First-principles data

non-SCC DFTB+LJ (tight binding) run on 4H diamond (C) (P6_3/mmc, no. 194), (0001) surface plane, film thickness: 16.5 Å, termination: H finished: theoretical band gap = 7.80 eV; vs expt.: bulk C (phase not stated): band gap = 5.48 eV (0 K, indirect)
DFT (LDA) run on KLaTi2O6 (I-42m), (100) surface, 5.5 Å film finished: IP = 5.33 eV
DFT-PBEsol run on monoclinic Pt4SiGe3 (Pm, no. 6), neutral vacant Pt site (Va_{Pt}) (site 3 of 4), 32-site supercell finished: density of states within about 0.4 eV of the Fermi energy = 0.282 states/eV per atom
DFT-PBEsol run on Ge3N4 (I-43d), neutral N vacancy, 28-atom cell finished: mean outward NN displacement Δr around the defect = -0.093 angstrom, displacement d_max of the most displaced host atom = 0.128 angstrom
revPBE run on trigonal Cd2SSe (P3m1, no. 156), neutral vacant S site (Va_{S}) (site 1 of 2), 32-site supercell finished: theoretical E_LUMO − E_HOMO = 1.321 eV
DFT-PBEsol run on Fe3N (P6322), neutral C interstitial, 24-atom cell finished: displacement d_max of the most displaced host atom = 0.077 angstrom
revTPSS run on trigonal ZrSeTe (P3m1, no. 156), neutral Se-on-Zr antisite (Se_{Zr}), 27-atom supercell, elemental reference states (remark: doubtful: it includes the strain energy of another functional's geometry) finished: defect formation energy = 3.98 eV
PBE+D3 run on cubic KRb3Cd4Cl12 (Im-3m, no. 229) (remark: doubtful: it includes the strain energy of another functional's geometry) finished: enthalpy of mixing ΔH_mix from the Pm-3m end members RbCdCl3 and KCdCl3 = -0.044 meV per atom
DFT-PBEsol run on V2RuCoGe2 (Pmn21), (100) surface, 3.8 Å film finished: surface energy per unit area = 1.98 J/m2
DFT-PBEsol run on LiMnAs (P4/nmm) finished: a-axis length = 4.063 angstrom, c lattice constant = 6.035 angstrom; vs expt.: a = 4.255, c = 6.164 Å (tetragonal, 293 K, powder XRD)
DFT-PBE run on trigonal Ge3Sn (P3m1, no. 156), Al-on-Ge substitution (Al_{Ge}) (next to 1 Ge and 3 Sn), 1-in-27 replacement finished: density of states within about 0.4 eV of the Fermi energy = 0.135 states/eV per atom
PET-OMat-S (machine-learned potential) run on rhombohedral Ga4AlAs5 (R3m, no. 160) finished: Debye characteristic temperature from elastic data = 328.1 K
DFT-PBEsol run on monoclinic Na6ZnGe2 (010) (C2/m, no. 12), t_film = 10.4 Å finished: density of states within about 0.2 eV of the Fermi energy = 0.214 states/eV per atom
DFT-PBE run on VO2(R), (100) surface plane, t_film = 11.3 Å finished: density of states within about 0.2 eV of the Fermi energy = 0.443 states/eV per atom, spin polarization ratio near the Fermi energy = 92.42 %, maximum atom-resolved spin moment = 1.290 Bohr magnetons
SevenNet-l3i5 (machine-learned potential) run on hexagonal HfNbC2 (P-6m2, no. 187) finished: c44 = 145.7 GPa, VRH Poisson's ratio = 0.294, polycrystalline longitudinal sound velocity = 6.799 km/s, transverse sound velocity v_t of the polycrystalline aggregate = 3.675 km/s, Debye characteristic temperature from elastic data = 534.2 K
DFT-PBE run on cubic Rh (Fm-3m, no. 225), neutral interstitial N (N_{i}), 27-site supercell finished: density of states within about 0.4 eV of the Fermi energy = 1.334 states/eV per atom
PBE+D3 run on SnS2, neutral S vacancy in a sheet, 36-atom cell (remark: doubtful) finished: CBM depth below vacuum = 5.38 eV
DFT-PBEsol run on orthorhombic TiWSi4 (110) (F222, no. 22), t_film = 4.0 Å finished: WF = 4.29 eV
PET-MAD-S 1.6 (machine-learned potential) run on Pd5CdAs (P4/mmm), neutral Cd-on-As antisite, 28-atom cell, from the pure elements finished: defect formation energy = 1.91 eV
DFT-PBEsol run on tetragonal CsRbO (I-4m2, no. 119), neutral vacant Rb site (Va_{Rb}), biaxially strained by -0.5% in the (001) plane, cell of 24 atoms finished: mean outward NN displacement Δr around the defect = 0.150 angstrom, displacement d_max of the most displaced host atom = 0.278 angstrom
Stillinger-Weber (force field) run on Mo3WS4Se4, two-dimensional crystal (remark: doubtful: the cell and its end members may not have kept one structure) finished: E_mix (reference: WSSe and MoSSe sheets of the same type) = 0.047 meV per atom
HSE03 run on trigonal Ge3SSeTe (P3m1, no. 156), two-dimensional crystal, 2 ML (remark: doubtful) finished: WF = 6.23 eV
DFT (r2SCAN) run on L12 Fe3Pt (111) (Pm-3m, no. 221), t_film = 8.6 Å finished: magnetic moment = 2.37 Bohr magnetons per atom
PW91 run on IrCuAl2 (Pmmm), Si substituting for Al, under -3% of biaxial strain in the (100) plane, 6.25% Si finished: density of states within about 0.4 eV of the Fermi energy = 0.336 states/eV per atom